Simulation summary

ordered Sc0.5Al0.5N (R-3m), +2% (0001) biaxial strain; r2SCAN meta-GGA; cell parameter a: 3.093 Å; unit-cell parameter c: 29.50 Å; mass density: 4.075 g/cm³; average nearest-neighbor distance: 2.152 Å; minimum first-shell distance around Al: 2.107 Å; largest Al–ligand distance in the first coordination shell: 2.127 Å
Pb3CdSe2Te2 (R-3m); PET-OMAD-S (machine-learned potential); elastic stiffness c44: 34.67 GPa; ν_VRH: 0.288; polycrystalline longitudinal sound velocity: 3.155 km/s; polycrystalline transverse sound velocity: 1.722 km/s; Debye characteristic temperature from elastic data: 185.9 K
TaNiGe (P63mc); r²SCAN+rVV10; cell volume per atom: 14.2 A^3/atom
MoVFeAl (P4mm); mBEEF (remark: doubtful); magnetic moment per atom: 0.72 μB/atom
ordered Hf0.75Ti0.25O2 (C2/m), -0.8% (001) biaxial strain; r2SCAN meta-GGA; cell volume per atom: 11.9 A^3/atom
ordered In2S0.5Se2.5 (C2/m); HSE06 hybrid DFT (remark: doubtful); theoretical band gap: 0.34 eV
molybdenum (Im-3m), +0.8% (111) biaxial strain; r2SCAN meta-GGA; cell volume per atom: 15.8 A^3/atom; vs expt.: unstrained Mo (Im-3m): volume = 15.58 Å³/atom (diffraction)
Y2CSe (P63/mmc); r²SCAN+D3(BJ)-ATM+SOC; formation enthalpy: -1.47 eV per atom
GaSBr (Pmn21); rVV10; min. optical phonon freq. at Γ (imag. as negative): 43.85 cm-1
LaYGaSi (F-43m); HSE12; theoretical band gap: 0.00 eV
RuIr3 (Cmmm); HSE06 hybrid DFT; cell volume per atom: 13.8 A^3/atom
PbCdSn2Se4 (Pmmm); B3PW91 (remark: doubtful); theoretical band gap: 0.43 eV
Al3NAs2 (I-4m2), at p = 12 GPa; HSE06 hybrid DFT; theoretical band gap: 1.35 eV
In2Ga3P3As2 (R3m); DFT (PBEsol) (remark: doubtful: two programs disagree under PBEsol); lattice thermal conductivity κL along c at room temperature: 11.03 W/mK; Tr(κL)/3 at room temperature with zero isotopic mass variance: 16.85 W/mK
Cs2SrPb2Se4 (C2/m), -1% (001) biaxial strain; optPBE-vdW; cell volume per atom: 37.3 A^3/atom
TiVGe4 (F222); HSE06 hybrid DFT (remark: without LO-TO splitting); highest optical phonon frequency at Γ: 329 cm-1
CuAlCOCl4 (P-1), uniaxially strained by -1% along [100]; PET-OMat-S+D3(BJ) (machine-learned potential); cell volume per atom: 22.7 A^3/atom; vs expt.: unstrained CuAlCOCl4 (P-1): volume = 24.41 Å³/atom (298 K, diffraction)
BaMgAg2V2O8 (P-3), +2.25% uniaxial strain along [1-100], other dimensions held; AM05; theoretical lowest direct bandgap: 2.995 eV
Ag3SO4F (P-43m), uniaxially strained by -1% along [110]; HSE06 hybrid DFT; min. optical phonon freq. at Γ (imag. as negative): 41.66 cm-1
La2Zn2PSbO2 (P4mm), uniaxially strained by +3% along [100]; GAM; elastic strain energy: 5.749 meV per atom; σ_uniaxial (tensile > 0): 3.172 GPa
ordered Sn0.25Si0.25Ge0.5 (Pmn21); PET-OMat-S (machine-learned potential); cell volume per atom: 25.7 A^3/atom
HfTaNiSi3 (Amm2); HSE12s; DOS within ~0.2 eV of EF: 0.312 states/eV per atom; isotropic shear modulus μ (Hill approximation): 78.25 GPa; Young's modulus (Voigt–Reuss–Hill average): 201.7 GPa; ν_VRH: 0.288; polycrystalline longitudinal sound velocity: 5.363 km/s; polycrystalline transverse sound velocity: 2.924 km/s
InGa2PSb2 (P3m1); rMS-RPBEl; cell volume per atom: 28.3 A^3/atom
Ba2BeN2 (I4/mmm); MACE-MPA-0 (machine-learned potential); cell volume per atom: 20.5 A^3/atom
ZnAl2SnN4 (Pm); MS1; cell volume per atom: 12.0 A^3/atom
InAl5As3Sb3 (P3m1), -1% biaxial strain in the (11-20) plane; DFT (PBEsol); elastic strain energy: 2.003 meV per atom; mean in-plane normal stress in the tension-positive convention: -1.203 GPa
FeB (Cmcm); HSE12s (remark: doubtful); min. optical phonon freq. at Γ (imag. as negative): -202.2 cm-1
Ag3Au5 (Amm2); r2SCAN meta-GGA; mass density: 15.56 g/cm³; average nearest-neighbor distance: 2.854 Å; cell parameter a: 4.830 Å; lattice constant b: 5.713 Å; unit-cell parameter c: 10.12 Å; Au–neighbour distance averaged over the 12 closest atoms: 2.913 Å
SrZnOTe (P63mc); MS0; hole effective mass mh* harmonically averaged over directions: 0.318 m_0
AlBP2 (Pmn21), +2.25% uniaxial strain along [100]; LC-ωPBE; theoretical lowest direct bandgap: 5.958 eV
Pd2Cl5F3 (Cm), -1.2% biaxial strain in the (001) plane; CHGNet 0.3.0 (machine-learned potential) (remark: without LO-TO splitting); highest optical phonon frequency at Γ: 494 cm-1
GaInNAs (Pmn21); r²SCAN+SOC; DOS within ~0.2 eV of EF: 0.015 states/eV per atom